{"formula": "V2CrSi6", "sg": "C222", "xc": "DFT (r2SCAN)", "volume [Å³/atom]": 12}
{"formula": "LuCaNaH6", "sg": "P-6, No. 174", "case": "+1.6% biaxial strain in the (11-20) plane", "xc": "hybrid DFT (HSE06)", "volume [Å³/atom]": 11}
{"formula": "AlIr4Nb2Ti", "sg": "R-3m, No. 166", "xc": "DFT (PBEsol)", "volume [Å³/atom]": 15}
{"formula": "Mo2Cr4Ti", "sg": "R-3m, No. 166", "xc": "MACE-MPA-0 (machine-learned potential)", "volume [Å³/atom]": 14}
{"formula": "Cr2Ba3O8", "sg": "R-3m, No. 166", "case": "+1.5% biaxial strain in the (10-10) plane", "xc": "DFT (r2SCAN)", "volume [Å³/atom]": 16, "observed": "unstrained Cr2Ba3O8 (R-3m): volume 15.74 Å³/atom (diffraction)"}
{"formula": "NbZrO4", "sg": "R-3m, No. 166", "case": "+1% uniaxial strain along [0001]", "xc": "PET-MAD-S 1.6 (machine-learned potential)", "volume [Å³/atom]": 11}
{"formula": "Pt2CoSc3", "sg": "P4/mmm, No. 123", "case": "at 8 GPa", "xc": "CHGNet 0.3.0 (machine-learned potential)", "remark": "doubtful: it relaxed to a cell whose proportions differ from the given one's by over 8%", "volume [Å³/atom]": 16}
{"formula": "Ni5Co", "sg": "P-62m, No. 189", "case": "-2% biaxial strain in the (0001) plane", "xc": "EAM (force field)", "volume [Å³/atom]": 11}
{"formula": "HgCdS2", "sg": "R3m", "xc": "DFT (PBEsol)", "volume [Å³/atom]": 25}
{"formula": "Ag2CuInS4", "sg": "Fmm2", "xc": "DFT (PBEsol)", "volume [Å³/atom]": 21}
{"formula": "CSe2", "sg": "Pbcn, No. 60", "xc": "r2SCAN+D3(BJ)", "volume [Å³/atom]": 30}
{"formula": "Al3Cr4", "sg": "I4/mmm, No. 139", "case": "-1.6% biaxial strain in the (001) plane", "xc": "DFT (r2SCAN)", "remark": "doubtful", "volume [Å³/atom]": 13}
{"formula": "R-Nb2O5", "sg": "C2/m, No. 12", "case": "+2.4% uniaxial strain along [001]", "xc": "DFT (LDA)", "volume [Å³/atom]": 14, "observed": "unstrained Nb2O5 (C2/m): volume 14.64 Å³/atom (diffraction)"}
{"formula": "Zn2CuMgO4", "sg": "I-42m, No. 121", "xc": "CHGNet 0.3.0 (machine-learned potential)", "volume [Å³/atom]": 12}
{"formula": "Zr3Cd2O8", "sg": "C2/m, No. 12", "xc": "DFT (PBEsol)", "volume [Å³/atom]": 14}
{"formula": "Ag3SO4F", "sg": "P-43m, No. 215", "case": "-2.4% biaxial strain in the (001) plane", "xc": "DFT (LDA)", "volume [Å³/atom]": 13}